PBEsol run on ScAgTe₂ (space group R3m) finished: formation energy = -0.77 eV atom⁻¹
PBEsol run on LaPrCl₆ (space group P6̄), +1.6% biaxial strain in the (0001) plane finished: net magnetic moment μ = 0.25 μB/atom
PBE run on Sr₂HfRuO₆ (space group I4/m), -2.4% uniaxial strain along [110] finished: average volume per atom = 13.0 Å³ per atom
HSE06@PBE run on Ge₂SSe (space group Amm2) finished: calculated direct gap E_g,dir = 1.178 eV; vs lab value: Ge2SSe (alloy, Pnma): smallest direct gap 1.38 eV (polarised absorption and photoreflectance)
HSE06 run on chromium(III) oxychloride (CrOCl), two-dimensional structure finished: VBM depth below vacuum = 7.58 eV
PBE+U run on Cr4S3OBr4, sheet, +0.5% biaxial strain in its plane (remark: doubtful) finished: electron affinity (EA) = 5.33 eV
WC run on MnCo2 (space group Fd-3m) finished: DOS within ~0.2 eV of E_F = 1.145 states/eV per atom, spin polarisation of the electronic states near the Fermi level = -49.02 %, maximum local spin moment = 3.396 μB
PBE+D3 run on AlBNP (space group P6̄m2), +2% biaxial strain in the (0001) plane finished: energy relative to the unstrained structure = 19.93 meV per atom, mean biaxial stress (tension positive) = 10.32 GPa
PBE run on Hf3ZrO8 (space group Pmm2) finished: formation energy = -3.49 eV atom⁻¹
PBE run on Fe₂W (space group P6₃/mmc) (remark: doubtful) finished: formation energy = -0.03 eV atom⁻¹
r2SCAN+rVV10 run on CdMnSe₂ (space group P3m1) finished: maximum local spin moment = 4.456 μB
PBEsol run on Sr2ScNbO6 (space group I4/m), -1.5% uniaxial strain along [100] finished: energy relative to the unstrained structure = 2.083 meV per atom, longitudinal stress in uniaxial tension (+) or compression (−) = -3.239 GPa